Task: estimate the PBEsol+D3 result for a sheet of In5GaTe3Se3 (Cm) (1 layer) (remark: doubtful: it includes the strain energy of another functional's geometry).
Answer: formation energy -0.3 eV per atom

Task: estimate the MACE-MPA-0 (machine-learned potential) result for YSi2TaO8 (I-4m2).
Answer: formation energy -3.1 eV per atom

Q: What does DFT-PBEsol give for Cu4OS (P-43m)?
A: The formation energy is -0.2 eV per atom.

Task: estimate the DFT-PBE result for Sn3Ge3P8 (P-6) (remark: doubtful: it includes the strain energy of another functional's geometry).
Answer: formation energy 0.1 eV per atom

Q: What does DFT-PBEsol give for Zr4Co4Bi3Sb (P-43m)?
A: The formation energy is -0.5 eV per atom.

Q: What does DFT (r2SCAN) give for TiNbSiGe (Cm)?
A: The formation energy is -0.4 eV per atom.

Q: What does DFT-PBEsol give for WMoSeTe3 (Pm) (remark: doubtful: it includes the strain energy of another functional's geometry)?
A: The formation energy is -0.3 eV per atom.

Q: What does LAK give for monoclinic AlGaO3 (C2/m) (remark: doubtful: it includes the strain energy of another functional's geometry)?
A: The formation energy is -2.8 eV per atom.

Task: estimate the PET-OMat-S (machine-learned potential) result for a sheet of α-SnSe (Pnma) (1 layer) (remark: doubtful: it includes the strain energy of another functional's geometry).
Answer: formation energy -0.4 eV per atom

Task: estimate the DFT-PBEsol result for GaBSb2 (R3m).
Answer: formation energy 0.3 eV per atom

Q: What does PET-OMAD-S+D3(BJ) (machine-learned potential) give for InAl2N3 (Cmc21)?
A: The formation energy is -1.0 eV per atom.

Task: estimate the DFT-PBE result for BaReH9 (P63/mmc).
Answer: formation energy -0.3 eV per atom

Task: estimate the DFT-PBEsol result for ZrSiC2 (P63mc).
Answer: formation energy 0.0 eV per atom

Task: estimate the DFT (r2SCAN) result for MoAlB MAB phase (Cmcm).
Answer: formation energy -0.5 eV per atom
Measurements on it find a formation enthalpy of -132 kJ/mol (layered orthorhombic MoAlB, ceramic, 298 K, thermal analysis and calorimetry with literature data for MoB and Al).

Task: estimate the MACE-MPA-0 (machine-learned potential) result for Pt3SiGe (Cmcm).
Answer: formation energy -0.6 eV per atom

Task: estimate the DFT (LDA) result for Li2BaSrF6 (P4/mmm) (remark: doubtful: it includes the strain energy of another functional's geometry).
Answer: formation energy -3.9 eV per atom

Q: What does DFT-PBE give for Ti3MoCo2 (Fmm2)?
A: The formation energy is -0.2 eV per atom.

Task: estimate the DFT (LDA) result for Hf2ZrSe3Te3 (Cm) (remark: doubtful: it includes the strain energy of another functional's geometry).
Answer: formation energy -1.1 eV per atom

Q: What does DFT-PBEsol give for B2Al2AsPSb2 (R3m)?
A: The formation energy is 0.0 eV per atom.

Task: estimate the DFT-PBE result for Zr4Al2SbP (Pm).
Answer: formation energy -0.7 eV per atom

Q: What does PW91 give for WO3 (P4/nmm)?
A: The formation energy is -2.2 eV per atom.
As measured, WO3 (monoclinic, P21/c) has a formation enthalpy of -842.7 kJ/mol (298 K).

Task: estimate the PET-MAD-S 1.6 (machine-learned potential) result for Hg2SSe (P3m1).
Answer: formation energy -0.2 eV per atom

Task: estimate the PBE+D3 result for B2 MgAu (Pm-3m) (remark: doubtful: it includes the strain energy of another functional's geometry).
Answer: formation energy -0.7 eV per atom

Q: What does DFT-PBEsol give for ZrNbCN (P3m1)?
A: The formation energy is -1.2 eV per atom.

Q: What does DFT-PBEsol give for rutile (TiO2) (remark: doubtful: it includes the strain energy of another functional's geometry)?
A: The formation energy is -3.1 eV per atom.
Experimentally, it has a formation enthalpy of -944 kJ/mol (rutile, 298 K).

Q: What does DFT-PBE give for Fe2O3 (R-3c) (remark: doubtful: it includes the strain energy of another functional's geometry)?
A: The formation energy is -1.1 eV per atom.
In experiments on Fe2O3 (trigonal, R-3c), the formation enthalpy is -824 kJ/mol.

Task: estimate the AM05 result for YGaAl2O6 (R32) (remark: doubtful: it includes the strain energy of another functional's geometry).
Answer: formation energy -2.7 eV per atom

Q: What does DFT (r2SCAN) give for TiWCN (P3m1) (remark: doubtful: it includes the strain energy of another functional's geometry)?
A: The formation energy is -0.8 eV per atom.

Task: estimate the DFT-PBEsol result for Ba2ZnTeO6 (Fm-3m).
Answer: formation energy -2.1 eV per atom

Q: What does PW91 give for Hg2ZnSeTe2 (I-4m2) (remark: doubtful: it includes the strain energy of another functional's geometry)?
A: The formation energy is -0.3 eV per atom.

Q: What does MACE-MPA-0 (machine-learned potential) give for TaMoS4 (Cm) (remark: doubtful: it includes the strain energy of another functional's geometry)?
A: The formation energy is -0.9 eV per atom.

Task: estimate the DFT-PBEsol result for HfZrSi2O8 (I-4m2).
Answer: formation energy -3.3 eV per atom